{"formula": "Ga3AlSb4", "sg": "R3m", "case": "+2.25% shear strain between [0001] and [1-100]", "xc": "LAK", "calculated direct band gap [eV]": 0.851}
{"formula": "BaFI", "sg": "F-43m", "case": "at 4 GPa", "xc": "HSE06@PBE", "calculated direct band gap [eV]": 6.494}
{"formula": "15R-SiC", "case": "+2.4% biaxial strain in the (0001) plane", "xc": "DFT-PBE", "calculated direct band gap [eV]": 3.219, "lab value": "unstrained SiC (3C, F-43m): smallest direct gap 5.8 eV (X5v-X1c critical point transition, assigned with band calculation, reflectivity)"}
{"formula": "Sn4Se5S3", "sg": "Cm", "xc": "HSE06@PBE", "calculated direct band gap [eV]": 1.099}
{"formula": "AlGaN2", "sg": "C2/m", "xc": "DFT (LDA)", "calculated direct band gap [eV]": 2.254}
{"formula": "Mg4HfTiO8", "sg": "P222_1", "case": "+1.6% biaxial strain in the (001) plane", "xc": "DFT-PBEsol", "calculated direct band gap [eV]": 3.620}
{"formula": "PbSi3C4", "sg": "P3m1", "case": "+0.75% uniaxial strain along [11-20]", "xc": "GW (G0W0 from PBEsol)", "calculated direct band gap [eV]": 1.762}
{"formula": "Al2AsSb", "sg": "P-4m2", "xc": "hybrid DFT (HSE06)", "calculated direct band gap [eV]": 1.438}
{"formula": "La2YLuO6", "sg": "Pm", "case": "-3% uniaxial strain along [001]", "xc": "PBE0@PBE", "calculated direct band gap [eV]": 6.730}
{"formula": "YSc2InN4", "sg": "I4/mmm", "case": "+6.75% shear strain between [110] and [001]", "xc": "HSEsol", "calculated direct band gap [eV]": 1.529}
{"formula": "YScAlN3", "sg": "Imm2", "xc": "DFT (r2SCAN)", "calculated direct band gap [eV]": 1.544}
{"formula": "Zn3In2S6", "sg": "P3m1", "case": "+2.4% biaxial strain in the (0001) plane", "xc": "HSE06@PBE", "calculated direct band gap [eV]": 1.287, "lab value": "unstrained Zn3In2S6 (P3m1): band gap 2.8 eV (optical absorption)"}
{"formula": "In6P3As2Sb", "sg": "P-4m2", "case": "at 2 GPa", "xc": "PW91", "remark": "doubtful: the gap is so narrow that the bands may be crossed or inverted", "calculated direct band gap [eV]": 0.044}
{"formula": "cubic RbPbI3", "case": "on the lattice of CsPbI3", "xc": "WC", "calculated direct band gap [eV]": 1.333}
{"formula": "BaPbLaPO6", "sg": "F-43m", "case": "+3% biaxial strain in the (001) plane", "xc": "AM05", "calculated direct band gap [eV]": 2.671}
{"formula": "cubic K2TeCl6", "xc": "DFT-PBEsol", "calculated direct band gap [eV]": 2.669}
{"formula": "Zn5Hg2SeTe6", "sg": "Imm2", "xc": "PBE+D4", "calculated direct band gap [eV]": 0.365}
{"formula": "Na6GeWO8", "sg": "P2", "xc": "hybrid DFT (HSE06)", "calculated direct band gap [eV]": 4.614}
{"formula": "Sn2OS", "sg": "P-4m2", "xc": "HSE06@PBE", "calculated direct band gap [eV]": 1.006}
{"formula": "Sn2Ge2SSe3", "sg": "Pm", "case": "+0.75% shear strain between [001] and [100]", "xc": "rVV10", "calculated direct band gap [eV]": 0.878}
{"formula": "Li3Bi", "sg": "P63/mmc", "case": "-2.4% uniaxial strain along [0001]", "xc": "GW (G0W0 from PBE)", "calculated direct band gap [eV]": 1.543}
{"formula": "GaAlPSb", "sg": "Pmm2", "xc": "DFT-PBEsol", "calculated direct band gap [eV]": 0.316}
{"formula": "Ba2ZrTiO6", "sg": "P4/mmm", "xc": "PW91", "calculated direct band gap [eV]": 2.365}
{"formula": "cubic CsSnBr3", "sg": "Pm-3m", "xc": "GW (G0W0 from PBE)", "calculated direct band gap [eV]": 0.829}
{"formula": "CO2", "sg": "P42/mnm", "case": "at 4 GPa", "xc": "PBE0@PBE", "calculated direct band gap [eV]": 3.657}
{"formula": "rutile TiO2", "case": "+0.5% biaxial strain in the (001) plane", "xc": "GW (G0W0 from PBEsol)", "calculated direct band gap [eV]": 3.359, "lab value": "unstrained TiO2 (rutile, P42/mnm): smallest direct gap 3.2 eV"}
{"formula": "alpha-Ga2O3", "sg": "R-3c", "case": "+2% biaxial strain in the (0001) plane, other dimensions held", "xc": "DFT (LDA)", "calculated direct band gap [eV]": 2.445, "lab value": "unstrained Ga2O3 (corundum, R-3c): smallest direct gap 5.32 eV"}
{"formula": "InGaAl2N4", "sg": "P3m1", "case": "+2% biaxial strain in the (0001) plane", "xc": "DFT (r2SCAN)", "calculated direct band gap [eV]": 1.602}
{"formula": "InGa3Sb4", "sg": "P-43m", "case": "-1.5% biaxial strain in the (111) plane", "xc": "B3LYP", "remark": "doubtful: the run may have ended in a false, metastable or unconverged electronic or spin state", "calculated direct band gap [eV]": 0.617, "lab value": "unstrained Ga0.75In0.25Sb (alloy, F-43m): band gap 0.5 eV (polycrystal, 300 K, electrical and optical)"}
{"formula": "Mo4SSe7", "sg": "P3m1", "case": "-3.6% biaxial strain in the (0001) plane, other dimensions held", "xc": "HSE06@PBE", "calculated direct band gap [eV]": 1.796}
{"formula": "Mg3ZnO4", "sg": "Pm-3m", "xc": "hybrid DFT (HSE06)", "calculated direct band gap [eV]": 4.913}
{"formula": "Ga3AlP2As2", "sg": "Cm", "xc": "DFT-PBEsol", "calculated direct band gap [eV]": 1.208}